Calculated properties

Task: estimate the BEEF-vdW result for MgCu2-type ZrV2.
Answer: ΔH_f 0.05 eV/atom

Q: What does optB88-vdW give for matlockite-type bismuth(III) oxyiodide?
A: The a-axis length is 4.030 Å and the lattice parameter c is 9.314 Å.
In experiments on it, a = 4.02, c = 9.16 Å (E0_1 type).

Q: What does rVV10 give for manganese germanium phosphide chalcopyrite?
A: The calculated smallest valence-to-conduction band separation at the same k-point is 0.47 eV.

Q: What does HSE06+D3 give for zinc(II) bromide [I4_1/acd]?
A: The calculated band gap is 4.49 eV.

Q: What does vdW-DF-cx give for tetragonal moly disilicide?
A: The V/N is 13.4 A^3/atom.
As measured, it has a volume of 13.42 Å³/atom (diffraction).

Q: What does PBE0 give for Ba9SrTi10O30 [P4]?
A: The V/N is 12.8 A^3/atom.

Task: estimate the vdW-DF2 result for α-SnS [Pnma].
Answer: V/N 29.6 A^3/atom
In the lab, SnS (Pnma) shows a volume of 24.31 Å³/atom (diffraction).

Task: estimate the B3LYP result for Ag5IO6 [R-3c].
Answer: a-axis length 6.076 Å and lattice parameter c 32.899 Å
As measured, it has a = 5.937, c = 32.147 Å (diffraction).

Q: What does G0W0 from HSE06 give for hexagonal yttrium monoaluminate (based on the r2SCAN crystal structure)?
A: The calculated smallest valence-to-conduction band separation at the same k-point is 6.95 eV.

Task: estimate the vdW-DF3-opt2 result for L12 Mn3Ir [Pm-3m].
Answer: V/N 12.1 A^3/atom

Q: What does PBE+U give for h-lutetium manganite [P6_3cm]?
A: The m_spin(Mn) is 3.33 Bohr magnetons.
In the lab, it shows an ordered moment of 3.7 μB (hexagonal YMnO3 type, for Mn, neutron diffraction).

Task: estimate the r²SCAN with spin-orbit coupling result for Tl4CdI6 [P4/mnc] (on the r2SCAN+rVV10 structure).
Answer: calculated band gap 1.98 eV
In experiments on it, the band gap is 2.8 eV.

Task: estimate the r²SCAN+rVV10 result for Li2CdGeS4 [Pmn21].
Answer: ΔH_f -1.00 eV/atom

Q: What does vdW-DF3-opt2 give for orthorhombic zinc monoantimonide?
A: The V/N is 24.6 A^3/atom.
In the lab, it shows a volume of 24.41 Å³/atom (diffraction).

Task: estimate the B3LYP result for half-Heusler titanium cobalt antimonide.
Answer: m_spin(Ti) 0.00 Bohr magnetons and m_spin(Co) 0.00 Bohr magnetons

Q: What does B3LYP give for Ba6SbB3S12 [P2_1/c] (remark: it relaxed far from the starting structure)?
A: The calculated smallest valence-to-conduction band separation at the same k-point is 3.97 eV.

Q: What does revTPSS give for B4C [Cm]?
A: The bulk modulus K is 242 GPa.
In the lab, B4C (R-3m) shows a bulk modulus of 253.7 GPa (298 K).

Task: estimate the PBE+D3 result for K3B6O10Br [R3m].
Answer: ΔH_f -2.39 eV/atom

Task: estimate the HSEsol result for rock-salt CrN [Fm-3m].
Answer: frequency of the highest optical mode at Γ with LO–TO splitting 708 cm-1 and LO phonon frequency at Γ 708 cm-1

Q: What does SCAN give for alpha-quartz-type gallium(III) arsenate [P3_121]?
A: The bulk modulus K is 38 GPa.

Q: What does B3LYP give for Ba4B11O20F [Cmc2_1] (based on the r2SCAN crystal structure)?
A: The calculated band gap is 7.00 eV.

Task: estimate the RPBE result for beta-strontium carbodiimide.
Answer: V/N 18.2 A^3/atom
In experiments on it, the volume is 17.12 Å³/atom (293 K, diffraction).

Q: What does rev-vdW-DF2 give for Ni2Mo3O8 [P6_3mc]?
A: The calculated band gap is 0.25 eV.
In the lab, it shows a band gap of 1.7 eV (polar hexagonal A2Mo3O8 (kamiokite type), single crystal, optical transmittance).

Task: estimate the PET-MAD (a learned potential that was trained on r²SCAN), at its own relaxed structure and not DFT's result for Ru2TiSi [Fm-3m].
Answer: ΔH_f -0.97 eV/atom